Crystal	Space group	System	Theory	Remark	Result	experiment
Cd5 Hg3 S7 Se1	P3m1	-	DFT (PBEsol)	-	softest optical mode frequency at q = 0 (negative if unstable) 17.74 cm^-1	-
K2 O4 U1	I4/mmm	+3% biaxial strain in the (100) plane, other dimensions held	DFT (r2SCAN)	without LO-TO splitting	highest optical phonon frequency at Γ 678 cm^-1	-
Cd4 Se1 Te4 Zn1	Cm	-	DFT (PBEsol)	-	incompressibility 45 GPa	-
Ca2 Co1 O6 Os1	I4/m	-	DFT (PBEsol)	-	heat of formation -1.86 eV atom⁻¹	-
O3 W1	P6/mmm	-	r²SCAN+SOC	-	V/N 10.6 Å³ per atom	O3 W1 (P21/c): volume = 13.24 Å³/atom (diffraction)
Al2 Cu3 Fe1 Hf2	P3m1	-	r²SCAN+rVV10	-	calculated Eg 0.00 eV	-
Ca1 O6 Pb2 Ti1	F-43m	-	OFR2	-	median photon energy of the optical transitions 5.427 eV	-
C3 Cr1 Si1 Ti1	P3m1	on the lattice of WTiSiC3	LAK	-	net spin moment 0.33 μ_B/atom	-
In2 N5 Sc3	Immm	-	rSCAN	-	electron effective mass m* 0.34 m0	-
As1 Ga6 P5	C222	-0.8% uniaxial strain along [010]	hybrid DFT (HSE06)	-	calculated Eg 2.10 eV	-
Hf1 Ni1 Ti1	Pnma	-	DFT (PBEsol)	-	heat of formation -0.34 eV atom⁻¹	-
γ-MoC	P-6m2	-	PBEsol+DMFT	-	max. long-lived d moment (PM state) 0.000 μ_B; maximum instantaneous local moment of a d shell 1.703 μ_B; ratio of the quasiparticle effective mass to the band mass 1.061	-